Relaxed structures from a DFT study of Co on Ge's site in GeO2 (P3121)

They can include metastable forms and reference structures, such as a clean host or a free molecule. Learned potentials proposed many of the starting structures, and made any amorphous part.

A periodic cell (CoGe23O48, charge -1, atomic moments summing to 3.8 μB), relaxed in r2SCAN:
72
Lattice="-4.9875 -8.6387 0 -9.9751 0 0 0 0 -11.3487" pbc="T T T"
Ge -3.647 -6.257 -11.298
Ge -8.598 -6.245 -11.346
Ge -11.068 -1.967 -11.325
O -4.274 -4.641 -10.916
O -1.726 -0.391 -10.856
O -6.728 -0.289 -10.917
O -9.22 -4.683 -10.831
O -8.759 -7.312 -9.95
O -6.281 -2.933 -9.953
O -13.875 -7.213 -9.87
O -11.305 -3.048 -9.949
Ge -7.715 -8.638 -9.458
Ge -5.256 -4.281 -9.496
Co -7.803 0.001 -9.458
Ge -10.242 -4.355 -9.418
O -11.265 -5.705 -8.964
O -6.317 -5.588 -8.963
O -8.885 -1.425 -9.045
O -3.769 -1.326 -8.965
O -6.712 -8.246 -8.061
O -4.233 -3.953 -8.084
O -11.719 -8.347 -7.998
O -9.262 -3.996 -7.997
Ge -11.094 -6.789 -7.567
Ge -6.079 -6.672 -7.59
Ge -8.632 -2.38 -7.617
Ge -3.61 -2.393 -7.569
O -9.4 -6.954 -7.076
O -4.426 -6.935 -7.062
O -6.963 -2.655 -7.086
O -1.941 -2.629 -7.062
O -11.888 -6.016 -6.167
O -6.911 -6.009 -6.172
O -9.408 -1.711 -6.157
O -4.452 -1.709 -6.176
Ge -13.559 -6.243 -5.678
Ge -8.586 -6.247 -5.688
Ge -11.075 -1.942 -5.668
Ge -6.138 -1.931 -5.714
O -9.214 -4.689 -5.163
O -4.222 -4.674 -5.193
O -6.727 -0.361 -5.179
O -1.742 -0.376 -5.182
O -13.765 -7.299 -4.271
O -8.77 -7.301 -4.276
O -11.27 -3 -4.263
O -6.295 -2.982 -4.294
Ge -10.232 -4.335 -3.767
Ge -5.245 -4.303 -3.8
Ge -7.744 0 -3.783
Ge -2.754 0 -3.784
O -11.279 -5.658 -3.273
O -6.28 -5.64 -3.304
O -8.775 -1.341 -3.297
O -3.777 -1.342 -3.294
O -11.718 -8.276 -2.385
O -6.733 -8.261 -2.384
O -9.212 -3.963 -2.372
O -4.23 -3.95 -2.402
Ge -11.126 -6.707 -1.852
Ge -6.088 -6.696 -1.899
Ge -8.571 -2.394 -1.888
Ge -3.597 -2.393 -1.879
O -9.44 -6.93 -1.389
O -4.421 -6.929 -1.408
O -6.9 -2.623 -1.4
O -1.923 -2.635 -1.392
O -11.953 -5.982 -0.482
O -6.93 -6.01 -0.504
O -9.415 -1.703 -0.506
O -4.413 -1.682 -0.494
Ge -6.107 -1.849 -0.001

A periodic cell (CoGe23O48, charge +1, atomic moments summing to 3.8 μB), relaxed in r2SCAN with forces of up to 0.11 eV/Å left:
72
Lattice="-4.9875 -8.6387 0 -9.9751 0 0 0 0 -11.3487" pbc="T T T"
O -9.232 -4.683 -10.882
O -6.853 -0.429 -10.874
O -1.745 -0.345 -10.854
O -4.203 -4.634 -10.846
O -8.811 -7.309 -9.951
O -13.576 -7.221 -9.954
O -6.311 -3.019 -9.942
O -11.227 -2.934 -9.913
Ge -10.23 -4.313 -9.479
Co -7.771 -0.003 -9.458
Ge -2.778 0.001 -9.459
Ge -5.24 -4.325 -9.437
O -6.236 -5.705 -9.004
O -11.302 -5.618 -8.975
O -8.582 -1.424 -8.96
O -3.816 -1.335 -8.969
O -6.74 -8.29 -8.059
O -9.193 -4.005 -8.07
O -11.84 -8.214 -8.042
O -4.246 -3.955 -8.032
Ge -6.11 -6.724 -7.561
Ge -3.605 -2.384 -7.561
Ge -11.132 -6.63 -7.547
Ge -8.546 -2.487 -7.485
O -9.47 -6.96 -7.085
O -4.436 -6.938 -7.063
O -1.927 -2.622 -7.089
O -6.872 -2.661 -7.026
O -6.958 -6.007 -6.192
O -9.421 -1.677 -6.199
O -11.947 -5.969 -6.142
O -4.404 -1.681 -6.148
Ge -8.622 -6.265 -5.686
Ge -1.124 -1.915 -5.686
Ge -3.644 -6.236 -5.647
Ge -6.063 -1.926 -5.625
O -9.25 -4.682 -5.229
O -4.268 -4.668 -5.16
O -6.739 -0.358 -5.194
O -1.739 -0.343 -5.192
O -13.783 -7.304 -4.252
O -8.795 -7.31 -4.275
O -11.281 -2.968 -4.281
O -6.293 -2.969 -4.222
Ge -7.742 -8.635 -3.785
Ge -10.254 -4.318 -3.819
Ge -7.748 0 -3.783
Ge -5.267 -4.317 -3.746
O -11.278 -5.669 -3.345
O -6.29 -5.669 -3.283
O -8.791 -1.336 -3.312
O -3.801 -1.328 -3.299
O -11.726 -8.28 -2.373
O -6.731 -8.29 -2.376
O -9.257 -3.97 -2.404
O -4.263 -3.95 -2.336
Ge -11.049 -6.712 -1.942
Ge -6.11 -6.723 -1.878
Ge -8.628 -2.404 -1.916
Ge -3.631 -2.368 -1.884
O -9.389 -6.957 -1.423
O -4.433 -6.964 -1.363
O -6.955 -2.676 -1.424
O -1.968 -2.629 -1.374
O -11.858 -5.985 -0.537
O -6.915 -6.018 -0.475
O -9.42 -1.703 -0.499
O -4.481 -1.663 -0.492
Ge -3.559 -6.154 -0.076
Ge -8.594 -6.255 -0.007
Ge -6.138 -2.008 -0.023
Ge -1.121 -1.913 -0.004

A periodic cell (CoGe23O48, charge +3), relaxed in r2SCAN with forces of up to 0.77 eV/Å left:
72
Lattice="-4.9875 -8.6387 0 -9.9751 0 0 0 0 -11.3487" pbc="T T T"
Ge -8.615 -6.267 -11.33
Ge -11.045 -1.974 -11.281
O -9.313 -4.715 -10.889
O -6.545 -0.19 -10.9
O -4.093 -4.477 -10.816
O -1.699 -0.394 -10.832
O -8.756 -7.304 -9.916
O -6.327 -2.915 -9.945
O -11.235 -2.993 -9.841
Co -12.367 -8.299 -9.538
O -14.051 -8.232 -9.531
Ge -10.305 -4.432 -9.471
Ge -5.277 -4.272 -9.507
Ge -2.73 -0.006 -9.445
O -8.753 -0.861 -9.156
O -11.296 -5.871 -9.052
O -6.189 -5.722 -9.118
O -3.816 -1.311 -8.991
O -11.784 -8.291 -7.951
O -6.692 -8.267 -8.047
O -9.25 -4.272 -8.048
O -4.349 -3.942 -8.049
Ge -6.044 -6.683 -7.639
Ge -3.693 -2.379 -7.594
Ge -11.053 -6.689 -7.488
O -4.372 -6.858 -7.111
O -2.043 -2.667 -7.06
O -9.412 -7.057 -7.007
O -7.016 -2.925 -6.797
Ge -8.712 -3.303 -6.716
O -6.9 -5.939 -6.263
O -11.885 -5.909 -6.164
O -9.528 -1.857 -6.187
O -4.524 -1.639 -6.221
Ge -8.505 -6.328 -5.692
Ge -3.588 -6.194 -5.677
Ge -1.254 -1.915 -5.693
Ge -6.117 -1.963 -5.587
O -9.113 -4.599 -5.331
O -6.805 -0.392 -5.206
O -1.793 -0.316 -5.213
O -4.179 -4.623 -5.117
O -13.757 -7.241 -4.27
O -11.323 -2.991 -4.279
O -8.71 -7.218 -4.199
O -6.165 -2.908 -4.08
Ge -12.764 -8.615 -3.789
Ge -7.742 -8.637 -3.769
Ge -5.238 -4.349 -3.751
Ge -10.202 -4.249 -3.828
O -11.086 -5.718 -3.506
O -6.31 -5.649 -3.301
O -3.755 -1.39 -3.329
O -8.813 -1.307 -3.287
O -9.138 -3.952 -2.473
O -11.746 -8.231 -2.394
O -6.745 -8.323 -2.347
O -4.145 -4.024 -2.24
Ge -11.022 -6.677 -2.016
Ge -6.192 -6.724 -1.889
Ge -8.579 -2.374 -1.899
Ge -3.547 -2.295 -1.844
O -9.437 -7.009 -1.362
O -4.489 -6.796 -1.395
O -6.895 -2.57 -1.413
O -1.924 -2.688 -1.324
Ge -3.668 -5.338 -0.903
O -11.946 -5.731 -0.809
O -6.971 -5.956 -0.52
O -9.38 -1.762 -0.453
O -4.419 -1.626 -0.486
Ge -6.092 -1.897 -0.01

A periodic cell (CoGe23O48, charge -3), relaxed in r2SCAN:
72
Lattice="-4.9875 -8.6387 0 -9.9751 0 0 0 0 -11.3487" pbc="T T T"
Ge -3.533 -6.086 -11.322
Ge -11.12 -2.01 -11.302
Ge -6.274 -1.736 -11.26
O -4.241 -4.473 -10.986
O -7.031 -0.217 -10.896
O -9.182 -4.672 -10.836
O -1.724 -0.409 -10.827
O -8.765 -7.299 -9.961
O -11.281 -3.078 -9.902
O -6.273 -2.879 -9.893
O -13.706 -6.897 -9.814
Ge -7.737 -8.63 -9.45
Ge -5.214 -4.229 -9.527
Co -13.133 -8.589 -9.429
Ge -10.196 -4.391 -9.399
O -8.699 -1.659 -9.105
O -11.222 -5.753 -9.001
O -6.284 -5.552 -9.015
O -3.773 -1.328 -8.941
O -6.686 -8.223 -8.091
O -4.192 -3.96 -8.092
O -11.924 -8.413 -8.022
O -9.216 -4.11 -7.956
Ge -11.189 -6.892 -7.629
Ge -6.08 -6.627 -7.626
Ge -8.507 -2.503 -7.617
Ge -3.576 -2.403 -7.546
O -9.489 -7.096 -7.086
O -4.448 -6.934 -7.053
O -1.89 -2.625 -7.08
O -6.862 -2.789 -7.01
O -11.9 -6.012 -6.221
O -6.968 -6.002 -6.23
O -9.325 -1.766 -6.19
O -4.391 -1.712 -6.132
Ge -8.64 -6.315 -5.749
Ge -13.556 -6.237 -5.678
Ge -11 -1.949 -5.686
Ge -6.09 -1.927 -5.679
O -9.218 -4.732 -5.213
O -4.222 -4.663 -5.175
O -1.684 -0.388 -5.178
O -6.705 -0.346 -5.185
O -13.772 -7.304 -4.27
O -8.74 -7.332 -4.294
O -11.248 -3.008 -4.28
O -6.284 -2.942 -4.228
Ge -10.229 -4.372 -3.813
Ge -5.255 -4.301 -3.775
Ge -7.738 -0.006 -3.779
Ge -2.709 -0.02 -3.773
O -11.258 -5.731 -3.358
O -6.277 -5.665 -3.308
O -8.785 -1.355 -3.313
O -3.787 -1.32 -3.256
O -11.717 -8.299 -2.359
O -6.661 -8.284 -2.378
O -9.222 -4.001 -2.398
O -4.281 -3.922 -2.354
Ge -11.085 -6.717 -1.884
Ge -6.021 -6.707 -1.889
Ge -8.598 -2.42 -1.899
Ge -3.738 -2.334 -1.793
O -9.389 -6.944 -1.419
O -4.34 -6.859 -1.387
O -6.951 -2.63 -1.326
O -2.065 -2.646 -1.317
O -11.853 -5.826 -0.569
O -6.883 -6.026 -0.492
O -9.497 -1.732 -0.548
O -4.574 -1.526 -0.467
Ge -8.568 -6.236 -0.018

A periodic cell (CoGe23O48, charge -3, atomic moments summing to 3.5 μB), relaxed in r2SCAN:
72
Lattice="-4.9875 -8.6387 0 -9.9751 0 0 0 0 -11.3487" pbc="T T T"
Ge -3.672 -6.223 -11.276
Ge -11.039 -2.01 -11.286
O -4.292 -4.574 -10.956
O -6.711 -0.189 -11.013
O -1.704 -0.42 -10.86
O -9.245 -4.704 -10.808
O -8.727 -7.314 -9.95
O -6.299 -2.863 -9.984
O -14.015 -7.173 -9.904
O -11.346 -3.116 -9.939
Co -12.832 -8.632 -9.46
Ge -7.678 -8.637 -9.458
Ge -5.28 -4.22 -9.535
Ge -10.268 -4.41 -9.377
O -6.356 -5.515 -8.973
O -9.017 -1.464 -9.018
O -3.736 -1.321 -8.961
O -11.285 -5.768 -8.929
O -6.683 -8.216 -8.063
O -4.253 -3.931 -8.107
O -9.28 -4.057 -7.958
O -11.704 -8.44 -7.901
Ge -6.045 -6.627 -7.632
Ge -8.653 -2.409 -7.641
Ge -3.604 -2.389 -7.562
Ge -11.096 -6.883 -7.538
O -9.371 -6.966 -7.082
O -4.391 -6.882 -7.093
O -6.974 -2.7 -7.099
O -1.939 -2.652 -7.043
O -6.877 -6.007 -6.182
O -4.459 -1.691 -6.178
O -11.85 -6.031 -6.136
O -9.377 -1.783 -6.114
Ge -6.164 -1.906 -5.757
Ge -13.536 -6.227 -5.681
Ge -8.559 -6.246 -5.704
Ge -11.054 -1.977 -5.646
O -4.195 -4.648 -5.202
O -6.742 -0.35 -5.165
O -1.713 -0.396 -5.177
O -9.196 -4.7 -5.144
O -13.807 -7.303 -4.29
O -8.748 -7.306 -4.288
O -6.298 -2.958 -4.322
O -11.279 -3.037 -4.242
Ge -5.242 -4.273 -3.82
Ge -7.782 -0.001 -3.784
Ge -2.731 -0.003 -3.784
Ge -10.229 -4.372 -3.748
O -6.292 -5.609 -3.329
O -8.818 -1.341 -3.281
O -3.755 -1.343 -3.284
O -11.284 -5.688 -3.247
O -11.739 -8.29 -2.395
O -6.705 -8.246 -2.388
O -9.187 -3.992 -2.364
O -4.217 -3.944 -2.419
Ge -6.071 -6.664 -1.92
Ge -8.552 -2.412 -1.887
Ge -3.576 -2.398 -1.862
Ge -11.157 -6.735 -1.806
O -4.394 -6.854 -1.453
O -9.451 -6.95 -1.383
O -6.865 -2.608 -1.427
O -1.895 -2.643 -1.382
O -6.933 -5.987 -0.523
O -11.967 -5.935 -0.467
O -9.385 -1.756 -0.477
O -4.388 -1.669 -0.488
Ge -8.597 -6.247 -0.002
Ge -6.112 -1.75 -0.028

A periodic cell (CoGe23O48, charge -2, atomic moments summing to 2.9 μB), relaxed in r2SCAN with forces of up to 0.10 eV/Å left:
72
Lattice="-4.9875 -8.6387 0 -9.9751 0 0 0 0 -11.3487" pbc="T T T"
Ge -3.673 -6.226 -11.275
Ge -11.045 -2.014 -11.289
O -4.296 -4.577 -10.963
O -6.721 -0.2 -11.018
O -1.709 -0.429 -10.857
O -9.231 -4.706 -10.802
O -8.721 -7.318 -9.954
O -6.287 -2.867 -9.977
O -14.006 -7.164 -9.895
O -11.335 -3.124 -9.949
Co -12.836 -8.635 -9.459
Ge -7.674 -8.636 -9.459
Ge -5.269 -4.224 -9.537
Ge -10.256 -4.409 -9.376
O -6.345 -5.511 -8.964
O -9.015 -1.475 -9.025
O -3.73 -1.316 -8.958
O -11.271 -5.769 -8.938
O -6.69 -8.207 -8.064
O -4.242 -3.928 -8.113
O -11.716 -8.434 -7.896
O -9.286 -4.058 -7.949
Ge -6.054 -6.624 -7.627
Ge -8.659 -2.409 -7.641
Ge -3.609 -2.386 -7.566
Ge -11.102 -6.879 -7.545
O -9.383 -6.964 -7.073
O -4.409 -6.891 -7.081
O -6.985 -2.7 -7.089
O -1.948 -2.639 -7.042
O -6.889 -6.009 -6.182
O -4.465 -1.707 -6.18
O -11.863 -6.023 -6.149
O -9.386 -1.784 -6.117
Ge -6.166 -1.918 -5.754
Ge -13.54 -6.235 -5.685
Ge -8.567 -6.248 -5.702
Ge -11.058 -1.975 -5.65
O -4.207 -4.665 -5.202
O -6.732 -0.363 -5.16
O -1.715 -0.4 -5.174
O -9.192 -4.704 -5.135
O -13.786 -7.306 -4.293
O -8.737 -7.305 -4.286
O -6.289 -2.966 -4.319
O -11.274 -3.036 -4.25
Ge -5.237 -4.277 -3.819
Ge -7.765 -0.001 -3.783
Ge -2.725 0 -3.784
Ge -10.225 -4.362 -3.749
O -6.282 -5.607 -3.32
O -8.796 -1.336 -3.278
O -3.744 -1.338 -3.283
O -11.272 -5.678 -3.249
O -11.729 -8.274 -2.401
O -6.704 -8.238 -2.393
O -9.199 -3.974 -2.364
O -4.208 -3.937 -2.43
Ge -6.071 -6.664 -1.916
Ge -8.553 -2.405 -1.882
Ge -3.579 -2.393 -1.864
Ge -11.154 -6.722 -1.812
O -9.455 -6.934 -1.383
O -4.4 -6.854 -1.45
O -6.877 -2.616 -1.417
O -1.903 -2.639 -1.382
O -6.938 -6 -0.525
O -11.974 -5.936 -0.478
O -9.401 -1.745 -0.489
O -4.397 -1.674 -0.496
Ge -8.599 -6.25 0.001
Ge -6.116 -1.758 -0.022

A periodic cell (CoGe23O48, atomic moments summing to 4.8 μB), relaxed in r2SCAN:
72
Lattice="-4.9875 -8.6387 0 -9.9751 0 0 0 0 -11.3487" pbc="T T T"
Ge -11.081 -1.934 -11.344
O -9.232 -4.684 -10.857
O -4.237 -4.648 -10.87
O -6.735 -0.377 -10.854
O -1.738 -0.364 -10.86
O -13.798 -7.291 -9.974
O -6.302 -2.987 -9.955
O -8.78 -7.307 -9.946
O -11.273 -2.985 -9.936
Ge -10.242 -4.329 -9.452
Ge -5.255 -4.31 -9.462
Co -7.782 -0.001 -9.46
Ge -2.751 0 -9.458
O -11.288 -5.652 -8.961
O -6.282 -5.656 -8.981
O -3.789 -1.335 -8.972
O -8.809 -1.351 -8.942
O -11.726 -8.262 -8.063
O -6.731 -8.274 -8.054
O -4.247 -3.954 -8.056
O -9.227 -3.99 -8.043
Ge -11.087 -6.704 -7.554
Ge -6.095 -6.705 -7.57
Ge -3.608 -2.389 -7.566
Ge -8.607 -2.42 -7.546
O -9.408 -6.937 -7.077
O -4.422 -6.937 -7.078
O -6.926 -2.635 -7.07
O -1.938 -2.632 -7.068
O -11.908 -6.007 -6.152
O -6.917 -6.008 -6.169
O -4.434 -1.689 -6.169
O -9.42 -1.713 -6.146
Ge -8.589 -6.244 -5.675
Ge -3.609 -6.244 -5.672
Ge -6.106 -1.927 -5.675
Ge -1.123 -1.936 -5.664
O -9.224 -4.677 -5.183
O -4.242 -4.674 -5.189
O -6.742 -0.358 -5.19
O -1.749 -0.362 -5.186
O -13.778 -7.303 -4.27
O -8.784 -7.301 -4.272
O -11.287 -2.992 -4.261
O -6.291 -2.977 -4.267
Ge -12.739 -8.637 -3.784
Ge -7.748 -8.636 -3.784
Ge -10.24 -4.323 -3.781
Ge -5.252 -4.313 -3.785
O -11.276 -5.66 -3.299
O -6.296 -5.645 -3.305
O -8.787 -1.336 -3.296
O -3.791 -1.338 -3.298
O -11.73 -8.279 -2.377
O -6.739 -8.272 -2.381
O -9.23 -3.962 -2.378
O -4.235 -3.958 -2.383
Ge -11.092 -6.711 -1.891
Ge -6.108 -6.701 -1.901
Ge -8.594 -2.394 -1.894
Ge -3.598 -2.392 -1.893
O -9.42 -6.949 -1.399
O -4.431 -6.926 -1.419
O -6.917 -2.634 -1.415
O -1.927 -2.631 -1.397
O -11.913 -6.005 -0.495
O -6.925 -6.008 -0.497
O -9.408 -1.704 -0.487
O -4.419 -1.697 -0.493
Ge -8.596 -6.25 -0.001
Ge -3.618 -6.219 -0.019
Ge -6.097 -1.935 -0.014

A periodic cell (CoGe23O48, charge +2, atomic moments summing to 2.8 μB), relaxed in r2SCAN:
72
Lattice="-4.9875 -8.6387 0 -9.9751 0 0 0 0 -11.3487" pbc="T T T"
Ge -6.09 -2.02 -11.346
O -9.245 -4.683 -10.902
O -1.755 -0.333 -10.857
O -4.194 -4.646 -10.809
O -6.782 -0.383 -10.81
O -13.586 -7.294 -10.015
O -8.827 -7.308 -9.949
O -6.316 -3.018 -9.924
O -11.235 -2.918 -9.91
Ge -10.241 -4.304 -9.506
Co -7.74 -0.004 -9.458
Ge -2.79 -0.001 -9.46
Ge -5.251 -4.338 -9.411
O -6.241 -5.727 -9.008
O -11.312 -5.618 -8.992
O -3.831 -1.34 -8.975
O -8.595 -1.349 -8.895
O -11.767 -8.261 -8.106
O -6.752 -8.305 -8.056
O -9.181 -3.996 -8.109
O -4.261 -3.959 -8.011
Ge -6.122 -6.741 -7.559
Ge -11.087 -6.618 -7.572
Ge -3.608 -2.384 -7.562
Ge -8.563 -2.508 -7.444
O -9.436 -6.952 -7.101
O -4.436 -6.949 -7.082
O -1.932 -2.635 -7.085
O -6.878 -2.647 -7.027
O -11.942 -6.05 -6.161
O -6.953 -6 -6.192
O -9.443 -1.667 -6.191
O -4.404 -1.672 -6.151
Ge -8.613 -6.256 -5.672
Ge -3.652 -6.253 -5.658
Ge -1.154 -1.909 -5.678
Ge -6.054 -1.929 -5.614
O -9.263 -4.673 -5.246
O -4.242 -4.674 -5.158
O -6.748 -0.363 -5.2
O -1.763 -0.334 -5.198
O -13.786 -7.305 -4.253
O -8.814 -7.302 -4.27
O -11.279 -2.956 -4.266
O -6.289 -2.986 -4.226
Ge -7.761 -8.633 -3.786
Ge -10.241 -4.301 -3.813
Ge -7.752 0 -3.783
Ge -5.254 -4.332 -3.749
O -6.289 -5.677 -3.294
O -11.275 -5.648 -3.34
O -8.795 -1.334 -3.309
O -3.817 -1.334 -3.308
O -11.733 -8.274 -2.368
O -6.754 -8.299 -2.372
O -9.229 -3.964 -2.403
O -4.276 -3.954 -2.318
Ge -11.039 -6.708 -1.954
Ge -6.137 -6.728 -1.886
Ge -8.635 -2.388 -1.905
Ge -3.622 -2.37 -1.898
O -9.387 -6.965 -1.422
O -4.452 -6.975 -1.373
O -6.949 -2.593 -1.404
O -1.964 -2.636 -1.374
O -11.863 -6.001 -0.535
O -6.918 -6.009 -0.477
O -9.418 -1.694 -0.479
O -4.448 -1.661 -0.479
Ge -3.573 -6.135 -0.118
Ge -8.596 -6.258 -0.007
Ge -1.13 -1.898 -0.007

A periodic cell (CoGe23O48, charge +4, atomic moments summing to 1.1 μB), relaxed in r2SCAN with forces of up to 0.21 eV/Å left:
72
Lattice="-4.9875 -8.6387 0 -9.9751 0 0 0 0 -11.3487" pbc="T T T"
Ge -8.556 -6.256 -11.336
Ge -11.035 -1.953 -11.256
Ge -6.046 -1.868 -11.314
O -6.474 -0.097 -11.097
O -9.243 -4.699 -10.875
O -1.773 -0.399 -10.843
O -4.095 -4.597 -10.729
O -13.756 -7.524 -10.057
Co -11.704 -7.364 -10.137
O -8.876 -7.348 -9.973
O -6.319 -2.875 -9.907
O -11.116 -2.92 -9.765
O -14.234 -8.512 -9.538
Ge -5.307 -4.259 -9.454
Ge -10.175 -4.349 -9.438
Ge -2.806 -0.026 -9.449
O -11.232 -5.823 -9.084
O -6.315 -5.649 -9.067
O -3.847 -1.35 -8.965
O -11.711 -8.144 -8.53
O -6.775 -8.238 -8.073
O -4.339 -3.966 -8.021
O -9.242 -4.352 -7.948
Ge -6.147 -6.66 -7.619
Ge -3.68 -2.403 -7.557
Ge -11.077 -6.81 -7.505
O -4.464 -6.86 -7.144
O -9.444 -7.12 -6.991
O -2.028 -2.701 -7.039
O -6.995 -3.066 -6.683
Ge -8.702 -3.384 -6.595
O -11.932 -6.059 -6.196
O -6.978 -5.981 -6.202
O -4.506 -1.685 -6.174
O -9.519 -1.915 -6.141
Ge -3.654 -6.253 -5.707
Ge -1.251 -1.947 -5.662
Ge -8.576 -6.399 -5.641
Ge -6.087 -2.045 -5.534
O -6.829 -0.469 -5.267
O -9.187 -4.669 -5.244
O -1.823 -0.352 -5.206
O -4.164 -4.672 -5.098
O -13.794 -7.311 -4.308
O -8.795 -7.308 -4.161
O -11.333 -2.99 -4.223
O -6.09 -2.93 -3.987
Ge -2.783 -0.067 -3.756
Ge -7.779 -0.022 -3.845
Ge -5.204 -4.41 -3.717
Ge -10.228 -4.236 -3.715
O -6.317 -5.684 -3.287
O -11.244 -5.6 -3.279
O -3.738 -1.481 -3.281
O -8.796 -1.342 -3.284
O -11.684 -8.288 -2.487
O -9.107 -3.946 -2.406
O -6.763 -8.381 -2.342
O -4.084 -4.13 -2.173
Ge -11.017 -6.764 -1.974
Ge -6.184 -6.791 -1.91
Ge -8.56 -2.349 -1.857
Ge -3.5 -2.375 -1.798
O -9.399 -6.973 -1.37
O -4.469 -6.858 -1.449
O -6.883 -2.525 -1.35
O -1.896 -2.809 -1.233
Ge -3.688 -5.426 -0.834
O -12 -6.119 -0.529
O -6.897 -6.031 -0.489
O -9.381 -1.696 -0.435
O -4.356 -1.721 -0.425

A periodic cell (CoGe23O48, charge +4, atomic moments summing to 2.8 μB), relaxed in r2SCAN with forces of up to 0.21 eV/Å left:
72
Lattice="-4.9875 -8.6387 0 -9.9751 0 0 0 0 -11.3487" pbc="T T T"
Ge -8.559 -6.255 -11.337
Ge -11.03 -1.946 -11.254
Ge -6.052 -1.868 -11.312
O -6.485 -0.099 -11.105
O -9.243 -4.697 -10.875
O -1.772 -0.393 -10.842
O -4.09 -4.598 -10.726
O -13.739 -7.531 -10.068
Co -11.677 -7.366 -10.136
O -8.887 -7.352 -9.978
O -6.32 -2.88 -9.907
O -11.11 -2.913 -9.763
O -14.252 -8.501 -9.548
Ge -5.305 -4.262 -9.455
Ge -2.811 -0.025 -9.45
Ge -10.175 -4.346 -9.438
O -11.232 -5.819 -9.085
O -6.308 -5.656 -9.07
O -3.848 -1.352 -8.966
O -11.706 -8.141 -8.536
O -6.783 -8.239 -8.072
O -4.342 -3.969 -8.019
O -9.244 -4.352 -7.948
Ge -6.146 -6.664 -7.62
Ge -3.683 -2.405 -7.558
Ge -11.08 -6.804 -7.505
O -4.463 -6.864 -7.143
O -9.447 -7.118 -6.99
O -2.031 -2.705 -7.038
O -6.995 -3.068 -6.684
Ge -8.702 -3.384 -6.597
O -11.935 -6.056 -6.196
O -6.978 -5.985 -6.203
O -4.507 -1.685 -6.175
O -9.521 -1.915 -6.143
Ge -3.657 -6.254 -5.705
Ge -1.253 -1.949 -5.663
Ge -8.577 -6.399 -5.641
Ge -6.089 -2.045 -5.535
O -6.833 -0.469 -5.273
O -9.185 -4.668 -5.244
O -1.826 -0.354 -5.206
O -4.166 -4.673 -5.094
O -13.796 -7.311 -4.305
O -8.792 -7.307 -4.16
O -11.335 -2.991 -4.222
O -6.089 -2.928 -3.986
Ge -2.782 -0.068 -3.753
Ge -7.779 -0.024 -3.848
Ge -5.203 -4.407 -3.711
Ge -10.229 -4.236 -3.716
O -6.315 -5.681 -3.281
O -11.242 -5.603 -3.283
O -3.738 -1.481 -3.275
O -8.796 -1.344 -3.286
O -11.68 -8.29 -2.493
O -9.111 -3.946 -2.403
O -6.759 -8.38 -2.342
O -4.082 -4.128 -2.169
Ge -11.015 -6.766 -1.978
Ge -6.182 -6.79 -1.906
Ge -8.559 -2.349 -1.859
Ge -3.502 -2.373 -1.791
O -9.399 -6.975 -1.371
O -4.468 -6.859 -1.441
O -6.883 -2.531 -1.349
O -1.896 -2.8 -1.228
Ge -3.681 -5.428 -0.831
O -11.994 -6.119 -0.532
O -6.899 -6.032 -0.485
O -9.377 -1.69 -0.436
O -4.361 -1.717 -0.42

A periodic cell (CoGe23O48, charge +4, atomic moments summing to 4.6 μB), relaxed in r2SCAN with forces of up to 0.90 eV/Å left:
72
Lattice="-4.9875 -8.6387 0 -9.9751 0 0 0 0 -11.3487" pbc="T T T"
Ge -8.597 -6.256 -11.286
Ge -11.008 -1.947 -11.257
Ge -6.018 -1.922 -11.335
O -6.385 -0.144 -11.112
O -9.286 -4.693 -10.859
O -1.752 -0.388 -10.866
O -4.165 -4.499 -10.801
O -14.001 -8.06 -10.254
Co -12.029 -7.551 -10.155
O -8.81 -7.327 -9.9
O -6.327 -2.873 -9.894
O -13.812 -6.921 -9.684
O -11.104 -2.876 -9.747
Ge -10.204 -4.332 -9.41
Ge -5.318 -4.26 -9.443
Ge -2.767 -0.039 -9.45
O -11.28 -5.747 -9.056
O -6.292 -5.675 -9.054
O -3.807 -1.375 -8.979
O -11.7 -8.157 -8.543
O -6.732 -8.289 -8.065
O -4.321 -3.986 -8.028
O -9.222 -4.35 -7.941
Ge -11.086 -6.719 -7.551
Ge -6.141 -6.702 -7.608
Ge -3.658 -2.422 -7.564
O -4.468 -6.915 -7.096
O -9.483 -7.142 -7.015
O -2.02 -2.748 -7.013
O -6.986 -3.077 -6.685
Ge -8.692 -3.396 -6.584
O -11.935 -6.095 -6.173
O -6.999 -6.016 -6.212
O -4.496 -1.695 -6.19
O -9.509 -1.932 -6.12
Ge -8.604 -6.427 -5.661
Ge -3.652 -6.286 -5.673
Ge -1.24 -1.982 -5.643
Ge -6.073 -2.053 -5.539
O -6.824 -0.485 -5.259
O -9.2 -4.704 -5.24
O -1.815 -0.383 -5.201
O -4.179 -4.7 -5.098
O -13.782 -7.332 -4.265
O -8.815 -7.34 -4.18
O -11.329 -3.023 -4.203
O -6.089 -2.946 -3.997
Ge -7.775 -0.06 -3.833
Ge -2.793 -0.088 -3.766
Ge -5.211 -4.428 -3.713
Ge -10.228 -4.274 -3.7
O -6.334 -5.692 -3.292
O -3.73 -1.516 -3.296
O -8.786 -1.389 -3.283
O -11.261 -5.618 -3.22
O -11.682 -8.33 -2.471
O -9.097 -3.994 -2.398
O -6.799 -8.379 -2.339
O -4.067 -4.145 -2.193
Ge -11.043 -6.803 -1.929
Ge -6.242 -6.782 -1.899
Ge -8.545 -2.397 -1.858
Ge -3.466 -2.401 -1.811
O -4.532 -6.864 -1.418
O -6.862 -2.587 -1.363
O -9.436 -7.009 -1.309
O -1.863 -2.816 -1.235
Ge -3.738 -5.429 -0.839
O -12.092 -6.207 -0.496
O -6.957 -5.999 -0.496
O -9.348 -1.721 -0.438
O -4.334 -1.734 -0.447
